Simulation summary

According to r²SCAN, NaCl-type YAs (-1.5% biaxial strain parallel to (001)) has an atomic volume of 24.1 Å^3/atom. Measurements on unstrained YAs (Fm-3m) find a volume of 24.21 Å³/atom (diffraction).